Calculated properties

Task: estimate the PBEsol result for C40 CrSi2 (P6_222) ((0001) in-plane biaxial strain of -1%).
Answer: mean atomic volume 11.4 Å³ per atom
In experiments on unstrained CrSi2 (P6422), the volume is 12.02 Å³/atom (diffraction).

Q: What does PBEsol give for Ba3TaN3 (Cmcm)?
A: The hole effective mass mh* harmonically averaged over directions is 0.583 m_0.

Task: estimate the HSE06 result for cubic perovskite CaSnO3 (Pm-3m).
Answer: D_calc 5.314 g/cm³, avg. NN distance rNN 2.173 Å, unit cell dimension a 4.013 Å and average distance from the Sn site to its 6 nearest neighbors 2.006 Å
When it is measured, a = 3.8 Å (diffraction). When CaSnO3 (perovskite type, Pnma) is measured, the density is 5.572 g/cm³ (X-ray cell volume).

Q: What does SevenNet-0 (machine-learned potential) give for Eu2Ag2Al (Immm)?
A: The bulk modulus K is 44 GPa.

Q: What does HSE06 give for Ta2WSiC4 (P3m1) (+1.6% biaxial strain in the (0001) plane)?
A: The mean atomic volume is 13.0 Å³ per atom.

Task: estimate the r2SCAN+rVV10 result for WVSe2Te2 (P3m1).
Answer: N(E) within ~0.2 eV of EF 0.144 states/eV per atom, degree of spin polarisation around EF 26.16 % and largest local magnetic moment (spin contribution) 1.125 μB

Task: estimate the PBEsol result for 4H-Ag (P6_3/mmc) ((0001) in-plane biaxial strain of -2%) (remark: without LO-TO splitting).
Answer: highest-frequency Γ mode without LO–TO splitting 178 cm^-1

Q: What does PET-MAD-S 1.6 (machine-learned potential) give for Ag2ZnPbTe4 (I-42m)?
A: The lowest zone-center optical phonon frequency (negative if imaginary) is 39.70 cm^-1.

Q: What does PBEsol give for MgPbCdCuTe4 (P2/m)?
A: The N(E) within ~0.2 eV of EF is 0.454 states/eV per atom, the G_VRH is 20.42 GPa, the polycrystalline Young's modulus (Hill) is 52.88 GPa, the Poisson's ratio (Voigt–Reuss–Hill average) is 0.295, the longitudinal wave speed cL in a polycrystal is 3.172 km s⁻¹ and the transverse wave speed cT in a polycrystalline solid is 1.712 km s⁻¹.

Q: What does r2SCAN give for KBiSSe (R3m)?
A: The lowest zone-center optical phonon frequency (negative if imaginary) is 58.96 cm^-1, the orientation-averaged phonon thermal conductivity at 300 K is 1.523 W/m·K, the 300 K lattice thermal conductivity (LTC) transverse to the c axis is 1.764 W/m·K, the lattice thermal conductivity parallel to c (300 K) is 1.041 W/m·K and the isotropic average of the lattice thermal conductivity tensor at 300 K in the absence of isotopic disorder is 1.526 W/m·K.

Task: estimate the r2SCAN+rVV10 result for TaMoIr10 (C2/m).
Answer: N(E) within ~0.4 eV of EF 0.630 states/eV per atom

Task: estimate the HSE06 result for MoPt3Al2 (P4/mmm) (fixed MoRh3Al2 cell).
Answer: N(E) within ~0.2 eV of EF 0.460 states/eV per atom

Task: estimate the PET-OMat-S (machine-learned potential) result for Mg2GeO4 (Imma) (under uniaxial strain of +1% in the [001] direction) (remark: without LO-TO splitting).
Answer: highest-frequency Γ mode without LO–TO splitting 749 cm^-1
Experiment gives unstrained Mg2GeO4 (Fd-3m) a highest zone-centre phonon of 777 cm⁻¹ (powder, Raman).

Q: What does SevenNet-0 (machine-learned potential) give for Cs2RbMg3H9 (R-3m) (under uniaxial strain of -3% in the [11-20] direction) (remark: without LO-TO splitting)?
A: The highest-frequency Γ mode without LO–TO splitting is 1101 cm^-1.

Task: estimate the PET-MAD-S 1.6 (machine-learned potential) result for YRh2NiB (P4/mmm) (under uniaxial strain of +2% in the [100] direction).
Answer: strain energy Es 4.229 meV atom⁻¹ and uniaxial stress (tension positive) 4.776 GPa

Q: What does GW (G0W0@r2SCAN) give for PtS (P4_2/mmc) (under uniaxial strain of -1% in the [100] direction)?
A: The computed band gap is 1.26 eV.
In the lab, unstrained PtS (P42/mmc) shows a band gap of 0.64 eV (thermal gap).

Task: estimate the SevenNet-0 (machine-learned potential) result for CaPbHf2O6 (Imm2) (remark: without LO-TO splitting).
Answer: highest-frequency Γ mode without LO–TO splitting 772 cm^-1

Task: estimate the r2SCAN result for LaCuGa2Al4 (P4/mmm) (fixed LaAuGa2Al4 cell).
Answer: N(E) within ~0.2 eV of EF 0.239 states/eV per atom

Q: What does r2SCAN+D3(BJ) give for PtSe2 (R-3m) (at 0.5 gigapascals)?
A: The relative volume change is -1.363 %.

Task: estimate the EAM (force field) result for CoPdNi4 (Cmmm) (remark: without LO-TO splitting).
Answer: highest-frequency Γ mode without LO–TO splitting 293 cm^-1

Task: estimate the HSE06 result for V3Cr2W7 (Immm).
Answer: mean atomic volume 14.3 Å³ per atom

Task: estimate the r2SCAN-L result for Ca2In4SO7 (R3m).
Answer: mean atomic volume 15.2 Å³ per atom

Q: What does r2SCAN give for YMnPb (P6_3/mmc)?
A: The lowest zone-center optical phonon frequency (negative if imaginary) is -73.62 cm^-1.

Task: estimate the HSE06 result for BaCaAuAg (Amm2).
Answer: computed band gap 0.00 eV

Q: What does PET-MAD-S 1.6 (machine-learned potential) give for Lu2ScF9 (R-3)?
A: The transverse wave speed cT in a polycrystalline solid is 2.726 km s⁻¹ and the ΘD (elastic) is 383.8 K.

Task: estimate the sX-LDA result for rock-salt CdS (Fm-3m) (+1% uniaxial strain along [110]).
Answer: computed minimum vertical band gap 2.141 eV
In experiments on unstrained CdS (P63mc), the band gap is 2.42 eV (bulk).

Q: What does PBEsol give for L12 Al3Y (remark: without LO-TO splitting)?
A: The highest-frequency Γ mode without LO–TO splitting is 298 cm^-1.

Q: What does DD-RSH-CAM give for Pb3Zn2Se5 (R3m) (+2% biaxial strain in the (0001) plane, other dimensions held)?
A: The computed band gap is 1.40 eV.

Task: estimate the r2SCAN+rVV10 result for YZr2Ni2 (I4/mmm) (fixed YTa2Ni2 cell).
Answer: N(E) within ~0.2 eV of EF 1.140 states/eV per atom

Q: What does r2SCAN-L give for Y2PTe (R-3m)?
A: The ΔHf is -1.73 eV atom⁻¹.

Q: What does r2SCAN give for SnSi4 (C2/m)?
A: The transverse wave speed cT in a polycrystalline solid is 4.085 km s⁻¹ and the ΘD (elastic) is 475.6 K.

Task: estimate the r2SCAN result for RbScSbH (P3m1).
Answer: D_calc 3.350 g/cm³, avg. NN distance rNN 2.390 Å, unit cell dimension a 4.762 Å, c-axis length 6.389 Å and Sc-site bond distance averaged over the first neighbor shell 1.897 Å